DFT results

Within DFT (PBEsol), NaInO2 (R-3m) (+3.6% biaxial strain in the (0001) plane, other dimensions held) is found to have a mean nearest-neighbour (NN) spacing of 2.311 Å, a distance from oxygen to the closest atom in its first coordination shell of 2.243 Å and a maximum first-shell bond length around oxygen of 2.514 Å.
hexagonal close-packed Y (-0.75% isotropic strain within the (11-20) plane) was studied in r2SCAN meta-GGA, where its electron-phonon coupling constant λ equals 0.718 and its electron mean free path at 300 K equals 2.004 nm. When unstrained Y (α, P63/mmc) is measured, the electron–phonon coupling constant is 0.3.
InBPSb (R3m) ((0001) plane strained biaxially by +3%, remaining dimensions unchanged) was studied in r²SCAN+rVV10 (remark: doubtful), where its m_e* equals 0.12 m_0.
Within GFN1-xTB (tight binding), α-Sn (Fd-3m) (+1.2% isotropic strain within the (111) plane) is found to have a volume per atom of 35 Å³/atom. In the lab, unstrained Sn (Fd-3m) shows a volume of 34.19 Å³/atom (diffraction).
tetragonal PdO (P42/mmc) was studied in RPBE, where its minimum optical phonon frequency ω_min at the Γ point (imaginary modes negative) equals 142.5 cm⁻¹.
Within r2SCAN meta-GGA, CaRu2P2 (calcium ruthenium phosphide) (I4/mmm) is found to have an electronic density of states near the Fermi level (within about 0.2 eV) of 0.256 states/eV per atom, a polarization-averaged intraband plasma energy of 4.218 eV, an ab-plane unscreened plasma frequency of 3.879 eV, a Drude plasma energy ħω_p along the c axis of 4.826 eV, a ρ_0λ averaged over transport directions of 18.49 10⁻¹⁶ Ω m² and a basal-plane ρλ of 21.45 10⁻¹⁶ Ω m².
BeZnSeTe (P3m1) (-1.5% biaxial strain in the (0001) plane) was studied in DFT (PBEsol), where its total energy per atom referenced to zero strain equals 4.614 meV/atom and its average in-plane stress (σ_xx + σ_yy)/2 (tensile > 0) equals -2.181 GPa.
ZnO (F-43m) (+4.5% biaxial strain in the (111) plane) was studied in PBE+D3, where its volume per atom equals 13 Å³/atom. In the lab, unstrained ZnO (P63mc) shows a volume of 11.90 Å³/atom (293 K, diffraction).
TiWRuAl intermetallic (F-43m) was studied in PET-OMAD-S (machine-learned potential), where its formation energy per atom equals -0.1 eV atom⁻¹.
calcite-type AlBO3 was studied in DFT (PBEsol), where its bulk modulus B_0 equals 217 GPa. In the lab, AlBO3 (R-3c) shows a bulk modulus of 207.2 GPa (synchrotron powder XRD in a diamond anvil cell at room temperature).
Within r2SCAN meta-GGA, gamma-MoC (P-6m2) is found to have a room-temperature resistivity of 8 μΩ-cm. Measurements on MoC (hexagonal) find a resistivity of 50 μΩ cm.
Within DFT (PBE), TaNb2N3 (tantalum niobium nitride) (P-6m2) is found to have an electronic density of states near the Fermi level (within about 0.2 eV) of 0.090 states/eV per atom.
Within mBJ, zinc blende InP (F-43m) is found to have a m_e* of 0.12 m_0. When it is measured, the electron mass is 0.075 m_e (band edge).
half-Heusler ScAuSn (F-43m) (at 1 GPa) was studied in PET-OMat-S (machine-learned potential), where its average κ_L at 300 K equals 8.546 W/(m K) and its lattice thermal conductivity (κ_xx + κ_yy + κ_zz)/3 at 300 K with one isotope per element equals 8.610 W/(m K). In experiments on ScAuSn (F-43m) at ambient pressure, the thermal conductivity is 11 W/(m K) (polycrystal, 295 K, less the electrons' part, flash diffusivity with Dulong-Petit heat capacity).
Within PBE+D3, K4ZnAsP (R3m) (remark: doubtful) is found to have a m_h* (harmonic average over directions) of 2.084 m_0.
ordered Sn0.25Si0.75 (P3m1) (-2.4% isotropic strain within the (0001) plane) was studied in PET-OMat-S (machine-learned potential), where its volume per atom equals 23 Å³/atom.
AuCu3-type ScIn3 was studied in DFT (PBEsol) (remark: doubtful), where its avg. Fermi velocity v_F equals 6.409 10⁵ m/s.
Within r2SCAN meta-GGA, Nb6SnPb (Pm-3) (remark: doubtful: the cell and its end members may not have kept one structure) is found to have a mixing enthalpy with respect to Pm-3n Nb3Sn and Pm-3n Nb3Pb of 0.101 meV/atom.
Within PET-OMAD-S (machine-learned potential), ordered Cs0.75K0.25Br (Pm-3m) is found to have a volume per atom of 44 Å³/atom.
Within DFT (PBE), PtCuAl2 (P2/m) is found to have a formation energy per atom of -0.5 eV atom⁻¹.
cubic Na2S (+1% isotropic strain within the (001) plane) was studied in vdW-DF, where its total energy per atom referenced to zero strain equals 0.886 meV/atom and its average in-plane stress (σ_xx + σ_yy)/2 (tensile > 0) equals 0.565 GPa.
YScAlN3 (yttrium scandium aluminum nitride) (P3m1) (-1% isotropic strain within the (0001) plane) was studied in PW91, where its calculated band gap equals 0.4 eV.
NaAlSi (P4/nmm) was studied in r2SCAN meta-GGA, where its formation energy per atom equals -0.1 eV atom⁻¹.
Within MACE-MPA-0 (machine-learned potential), sudburyite (PdSb) (P6_3/mmc) is found to have an elastic stiffness c44 of 35.22 GPa, a Poisson's ratio from the Hill-averaged bulk and shear moduli of 0.373, an aggregate compressional wave velocity V_P of 3.920 km s⁻¹, a polycrystalline transverse sound velocity of 1.763 km s⁻¹ and a Debye temperature Θ_D from the average sound velocity of 214.1 K.